{"formula": "DyAlO3 (dysprosium aluminum oxide)", "sg": "#194", "xc": "HSE", "remark": "4f levels left out", "theoretical least direct gap [eV]": 5.63}
{"formula": "InAlTe3 (indium aluminum telluride)", "sg": "#9", "xc": "r2SCANh", "theoretical least direct gap [eV]": 2.03, "theoretical band gap with spin-orbit coupling [eV]": 1.75, "density [g/cm³]": 5.02, "energy above competing phases [meV/atom]": 6}
{"formula": "NaMg5CdInO8", "sg": "#6", "xc": "HSE", "theoretical least direct gap [eV]": 2.72}
{"formula": "Ca3Bi2Te6", "sg": "R-3m", "xc": "HSE", "theoretical least direct gap [eV]": 1.35}
{"formula": "Zn2Pt2SnO8 (zinc platinum tin oxide)", "sg": "#58", "xc": "HSE", "theoretical least direct gap [eV]": 3.55}
{"formula": "CaCrP2O7", "sg": "P21/c", "xc": "r2SCAN+U", "theoretical least direct gap [eV]": 2.28}
{"formula": "Ga2SiTe", "sg": "#122", "xc": "HSE06+D3", "theoretical least direct gap [eV]": 1.52, "theoretical band gap with spin-orbit coupling [eV]": 1.22, "density [g/cm³]": 4.92, "energy above competing phases [meV/atom]": 37}
{"formula": "Ga2AlN3 (gallium aluminum nitride)", "sg": "#156", "xc": "HSE", "theoretical least direct gap [eV]": 3.15, "experiment": "Ga2AlN3 (alloy, P63mc): band gap 4.09 eV (film, photoluminescence peak)"}
{"formula": "InGa2As3 (indium gallium arsenide)", "sg": "#119", "xc": "HSE", "theoretical least direct gap [eV]": 0.91}
{"formula": "NaBiO3 (sodium bismuth oxide)", "sg": "#161", "xc": "HSE", "theoretical least direct gap [eV]": 1.42, "theoretical band gap with spin-orbit coupling [eV]": 1.44, "density [g/cm³]": 7.16, "energy above competing phases [meV/atom]": 63, "experiment": "NaBiO3 (R-3): band gap 2.6 eV, density 6.5 g/cm³ (given as relative density)"}
{"formula": "cubic perovskite BaSnO3", "xc": "HSE", "theoretical least direct gap [eV]": 3.05, "density [g/cm³]": 7.21, "energy above competing phases [meV/atom]": -27, "experiment": "smallest direct gap 3.5 eV (single crystal, onset of direct absorption, approximate, ellipsometry), density 7.23 g/cm³ (calculated from lattice parameter)"}
{"formula": "RbSn16Si3Sb3", "sg": "#160", "xc": "HSE", "theoretical least direct gap [eV]": 0.58}